{"formula": "Al4RhCo", "sg": "#166", "xc": "PBE", "density [g cm⁻³]": 4.684, "average distance from each atom to its closest neighbor [Å]": 2.446, "lattice parameter a [Å]": 4.064, "lattice constant c [Å]": 20.06, "⟨d⟩ from the Rh site to its 8 NNs [Å]": 2.543}
{"formula": "face-centered cubic Sc", "xc": "PBEsol", "density [g cm⁻³]": 3.167, "average distance from each atom to its closest neighbor [Å]": 3.218, "lattice parameter a [Å]": 4.551, "⟨d⟩ from the Sc site to its 12 NNs [Å]": 3.218, "experimental value": "a = 4.541 Å (diffraction); Sc (α, P63/mmc): density = 3 g/cm³ (300 K)"}